Calculated properties

[DFT-LDA] Mg4Zr4Pd3Pt5 (space group Cm) (remark: doubtful: it includes the strain energy of another functional's geometry): ΔH_f = -0.86 eV atom⁻¹
[DFT (r2SCAN)] kesterite SnZnCu2Se4 (space group I-4), germanium dopant on a tin site, 1 in every 4 substituted: substitution energy = 0.34 eV
[DFT (r2SCAN)] AlCuCaBa (space group R3m), nickel dopant on an aluminum site, 1 in every 7 substituted: average DOS within approximately ±0.4 eV of the Fermi level = 0.835 states/eV per atom
[r2SCAN+D3(BJ)] La3SnO2 (space group I4/mmm): average DOS within approximately ±0.4 eV of the Fermi level = 0.395 states/eV per atom
[DFT (PBEsol)] Rh2O3(II)-type Al2O3, zirconium dopant on an aluminum site, 1 in every 16 substituted (remark: doubtful: the cell isn't fully relaxed): total magnetization of the cell = 0.995 Bohr magnetons, largest on-site spin moment = 0.433 Bohr magnetons
[DFT (r2SCAN)] BiAgBa (space group P6_3/mmc), cesium dopant on a barium site, 1 in every 8 substituted: substitution energy = 1.88 eV
[r2SCAN+SOC] RhVTa2 (space group P4_2/mmc), tungsten dopant on a tantalum site, 1 in every 16 substituted (remark: doubtful: it includes the strain energy of another functional's geometry): substitution energy = 0.48 eV
[DD-r2SCANH] ordered AgAlS1.5Te0.5 (space group C2), selenium dopant on a sulfur site (site 2 of 2), 16.7% Se-doped: calculated largest energy gap near the Fermi level = 3.008 eV, calculated highest occupied to lowest unoccupied eigenvalue gap = 3.008 eV
[hybrid DFT (HSE06)] SnCd2Se4 (space group Fmm2): lattice constant a = 8.692 angstrom, b lattice parameter = 8.694 angstrom, lattice parameter c = 11.26 angstrom, calculated density = 5.146 g/cm^3, mean distance to the closest neighbouring atom = 2.575 angstrom, average distance from Se to its 3 nearest neighbors = 2.625 angstrom
[DFT (r2SCAN)] SnTiZn2Na4S2Se6 (space group Cm): ΔE_mix vs. Cm Na2ZnSnSSe3 and Cm Na2ZnTiSSe3 = 0.531 meV atom⁻¹
[TM] RhZn2Ga (space group P63/mmc): average DOS within approximately ±0.2 eV of the Fermi level = 0.463 states/eV per atom
[DFT (r2SCAN)] Ni5Co2Mn2 (space group C2/m): ΔH_f = -0.10 eV atom⁻¹
[DFT (r2SCAN)] (0001) Ru2Mo3Nb4 surface (space group P-3m1), 8.2 Å thick film: average DOS within approximately ±0.2 eV of the Fermi level = 0.922 states/eV per atom
[rVV10] MnSeTe (space group P3m1), nanosheet, 2 ML: energy of cleavage = 0.52 J/m2
[DFT (r2SCAN)] InNi2Zr2Sb (space group I-42d): volume per atom = 19.0 A^3/atom
[BEEF-vdW] TiSn2O4 (space group P4_2/mbc): calculated largest energy gap near the Fermi level = 1.204 eV, calculated highest occupied to lowest unoccupied eigenvalue gap = 1.204 eV [lab value: band gap 1.5 eV (powder, surface photovoltage spectroscopy)]